First-principles data

cubic MgTe in F-43m by PET-OMat-S+D3(BJ) (machine-learned potential) (remark: without LO-TO splitting) → highest Γ-point phonon frequency 240 cm⁻¹; vs measured: MgTe (phase not stated): zone-centre TO phonon 235 cm⁻¹ (300 K, Raman spectroscopy)
orthorhombic AlInSc2N4 in Cmmm by LAK → reciprocal of the direction-averaged inverse hole effective mass 0.372 m_0
TiWO5 in Pm by PBEsol → enthalpy of formation -2.50 eV per atom
tetragonal AgS4Br in I41/a by WC → enthalpy of formation 0.19 eV per atom
rhombohedral perovskite AlLaO3, uniaxially strained by +2.25% along [11-20] by GW (G0W0@PBE) → theoretical direct band gap 5.270 eV; vs measured: unstrained AlLaO3 (perovskite, R-3c): band gap 5.6 eV
tetragonal SnTiBa2O6 in P4mm by MACE-MPA-0 (machine-learned potential) → volume 14.0 Å³/atom
trigonal ZnCdMg2O4 in P3m1, +2% biaxial strain parallel to (11-20) by PBE → theoretical band-gap energy 0.93 eV
cubic CoZrF6 in Fm-3m by PBE → density of states within about 0.2 eV of the Fermi energy 0.903 states/eV per atom, spin polarisation near the Fermi level -100 %, maximum spin magnetic moment on a single atom 2.588 μB
tetragonal Fe3Co in P4/mmm by PBE → theoretical density 8.146 g/cm³, average nearest-neighbour interatomic distance 2.466 angstrom, lattice constant a 4.032 angstrom, unit-cell parameter c 2.840 angstrom, ⟨d_NN⟩ (Co site, 8-fold coordination) 2.466 angstrom
Mo2SSe3, free-standing 2D crystal, in-plane strain: +1.6%, biaxial by Stillinger-Weber (force field) → strain energy per atom 6.218 meV per atom, mean in-plane 2D stress (positive = tensile) 1.945 N/m
tetragonal PbCdSe2 in P4/mmm by PET-OMat-S (machine-learned potential) → elastic modulus C44 16.90 GPa
Ba3Al2Si2 in Immm by r2SCAN → theoretical density 3.925 g/cm³, average nearest-neighbour interatomic distance 2.970 angstrom, lattice constant a 4.306 angstrom, b-axis length 5.141 angstrom, unit-cell parameter c 19.96 angstrom, ⟨d_NN⟩ (Si site, 2-fold coordination) 2.545 angstrom; vs measured: a = 4.204, b = 5.081, c = 19.57 Å (diffraction, on the paper's own axes)
orthorhombic HfPbO3 in Amm2, +1.2% biaxial strain parallel to (100) by r2SCAN → lattice constant a 4.078 angstrom, b-axis length 5.898 angstrom, unit-cell parameter c 5.996 angstrom, theoretical density 9.988 g/cm³, average nearest-neighbour interatomic distance 2.101 angstrom, shortest O–X distance (X in the first shell) 2.020 angstrom
SnSiC2 in P3m1, -1.5% biaxial strain in the (0001) plane by PBEsol → lattice strain perpendicular to the (0001) planes 0.437 %
monoclinic GeSi5N8 in Pm, -0.8% biaxial strain parallel to (010) by SevenNet-0+D3(BJ) (machine-learned potential) → strain energy per atom 2.166 meV per atom, average in-plane stress (tensile positive) -4.082 GPa
rhombohedral InScN2 in R-3m, +1.5% biaxial strain in (0001), no Poisson relaxation by AM05 → strain energy per atom 7.675 meV per atom, average in-plane stress (tensile positive) 6.683 GPa